Simulation summary

formula & space group & case & functional & remark & result & measured \\
\hline
intermetallic HfPd$_{2}$Ag & I4/mmm & - & PET-OMat-S (machine-learned potential) & - & arithmetic mean of the Voigt and Reuss shear moduli 64.71 GPa; Hill-averaged Young's modulus 170.7 GPa; elastic constant C$_{11}$ 203.5 GPa; elastic constant C$_{12}$ 125.9 GPa; elastic constant C$_{13}$ 133.1 GPa; elastic constant C$_{33}$ 225.6 GPa & - \\
intermetallic ZrZnAl$_{2}$ & P4/mmm & - & LDA (VWN) & - & D(E) averaged from about 0.2 eV below to about 0.2 eV above E$_{F}$ 0.253 states/eV per atom & - \\
Si & P2$_{1}$/m & at 2 GPa & GFN1-xTB (tight binding) & - & cell volume per atom 22.1 Å³/atom & Si (Fd-3m) at ambient pressure: volume = 20.02 Å³/atom (298 K, diffraction) \\
InAl2N3 & Cmc21 & - & GLLB-SC & - & theoretical E$_{g}$^dir 3.824 eV & - \\
CdZn$_{3}$Se$_{3}$Te & P3m1 & - & DFT (PBEsol) & - & arithmetic mean of the Voigt and Reuss shear moduli 21.07 GPa; Hill-averaged Young's modulus 56.09 GPa; elastic constant C$_{11}$ 81.99 GPa; elastic constant C$_{12}$ 42.04 GPa; elastic constant C$_{13}$ 35.25 GPa; elastic constant C$_{33}$ 110.3 GPa & - \\
Ga$_{4}$S$_{4}$TeSe & Imm2 & - & DFT (PBEsol) & doubtful & hole effective mass (harmonic mean over directions) 1.893 m_e & - \\
Cs$_{4}$SSe & P4/mmm & - & r2SCAN meta-GGA & - & electron effective mass 0.35 m_e & - \\
WC-type HfS & - & +2.4% biaxial strain in the (11-20) plane & mBEEF & - & theoretical energy gap 0.00 eV & - \\
Mg$_{2}$PbGeP$_{2}$As$_{2}$ & C2 & - & r2SCAN meta-GGA & - & theoretical energy gap 0.96 eV & - \\
Ga$_{2}$AlP$_{2}$Sb & I$\bar{4}$m2 & at 4.5 GPa & SCAN & - & cell volume per atom 21.6 Å³/atom & - \\
NbHfCN & R3m & - & r2SCAN meta-GGA & - & cell volume per atom 11.5 Å³/atom & - \\
ZrP & Fm-3m & - & rSCAN & - & D(E) averaged from about 0.2 eV below to about 0.2 eV above E$_{F}$ 0.455 states/eV per atom; mean magnitude of the group velocity on the Fermi surface 8.048 10⁵ m/s & - \\